When cubic CaTiZnGa in F-43m is calculated with MACE-MPA-0 (machine-learned potential), the longitudinal wave velocity of the polycrystalline aggregate is 3.924 km/s, the transverse sound velocity v_t of the polycrystalline aggregate is 1.654 km/s and the θ_D from elastic constants is 207.0 K.

We ran DFT (r2SCAN) on ScCuSe2 in P-421m (remark: doubtful) and found that its relative permittivity ε_r (electronic contribution, averaged over directions) is 10.90 and its long-wavelength refractive index n_∞ averaged over polarisation directions is 3.302.

When monoclinic H2CdO2 is calculated with evGW@r2SCAN, the calculated band gap is 4.52 eV. Experimentally, H2CdO2 (P-3m1) has a band gap of 4.45 eV (nanostructure, 40 nm, optical absorption).

When Ga4SnSb2S in I-42m is calculated with hybrid DFT (HSE06), the calculated band gap is 0.68 eV.

When rhombohedral In3Al2P2Sb3 in R3m (+3% uniaxial strain along [1-100], other dimensions held) is calculated with DFT (PBEsol), the min. optical phonon freq. at Γ (imag. as negative) is 26.65 cm^-1.

We ran DFT (PBEsol) on cubic BaCuIn3 in Pm-3m and found that its formation energy is -0.16 eV/atom.

We ran PBEsol+DMFT on CrB-type vanadium monoboride and found that its maximum long-time d-shell magnetic moment in the paramagnetic phase is 0.082 μ_B, its maximum instantaneous local moment of a d shell is 1.764 μ_B and its quasiparticle mass enhancement is 1.179.

We ran DFT (r2SCAN) on orthorhombic CaCdCu4O6 in Pmm2 and found that its min. optical phonon freq. at Γ (imag. as negative) is 74.35 cm^-1.

We ran r2SCAN+D3(BJ) on Cs3RbN6Br2 in P4 (remark: doubtful: it includes the strain energy of another functional's geometry) and found that its formation energy is -0.89 eV/atom.

We ran WC on rhombohedral BaNi3 in R-3m (-1% uniaxial strain along [0001]) and found that its electronic DOS in a window of about ±0.2 eV centered on the Fermi energy is 0.949 states/eV per atom and its mean Fermi velocity ⟨v_F⟩ is 2.710 10⁵ m/s.

We ran DFT (r2SCAN) on trigonal SnGeSi4 in P3m1 (+0.8% uniaxial strain along [0001]) and found that its mean atomic volume is 22.9 A^3/atom.

When half-Heusler YNiSb is calculated with PET-OMat-S (machine-learned potential), the formation energy is -0.90 eV/atom.

When ZrSiO4 in I41/amd (+1.5% biaxial strain in the (110) plane) is calculated with DFT (r2SCAN), the length of lattice vector a is 6.616 Å, the lattice constant c is 6.078 Å, the ρ_calc is 4.579 g/cc, the mean nearest-neighbour distance is 1.715 Å, the shortest O–neighbor distance in the first coordination shell is 1.631 Å and the longest O bond length in the first coordination shell is 1.631 Å. Measurements on unstrained ZrSiO4 (zircon, I41/amd) find a = 6.61, c = 6.01 Å and a density of 4.6 g/cm³ (natural zircon sand grains).

When Zn4Se2STe in Pm is calculated with rVV10, the formation energy is -0.47 eV/atom.

We ran DFT (LDA) on triclinic TiNi2Al9 in P-1 and found that its mean atomic volume is 14.0 A^3/atom.

When CaMg5Se6 in C2/m (-1% biaxial strain in the (100) plane) is calculated with r2SCAN+rVV10, the calculated band gap is 2.82 eV.

We ran DFT (PBEsol) on tetragonal MgCdS2 in I-42d and found that its calculated minimum vertical band gap is 2.101 eV.

We ran DFT (LDA) on hexagonal WMoSi2 in P-6m2 and found that its formation energy is -0.25 eV/atom.

We ran DFT (r2SCAN) on tetragonal CdHgTe2 in I-42d (remark: doubtful: two programs disagree under PBEsol) and found that its mean coefficient of linear thermal expansion at room temperature is 5.804 ppm/K.

We ran r2SCAN+SOC on orthorhombic InGa2Al in Pmmm (remark: doubtful: it includes the strain energy of another functional's geometry) and found that its formation energy is 0.08 eV/atom.

When rhombohedral KTlSr2Br6 in R3 is calculated with DFT (LDA), the mean atomic volume is 35.5 A^3/atom.

We ran PET-OMat-S+D3(BJ) (machine-learned potential) on trigonal ZrSiC2 in P3m1 (at 7.5 GPa) and found that its mean atomic volume is 12.7 A^3/atom.

We ran hybrid DFT (HSE06) on CoPd3 in P4/mmm (-1% biaxial strain in the (001) plane) and found that its min. optical phonon freq. at Γ (imag. as negative) is 92.35 cm^-1.

We ran BLYP on tetragonal ZrCuGe in P4/nmm and found that its electronic DOS in a window of about ±0.2 eV centered on the Fermi energy is 0.407 states/eV per atom.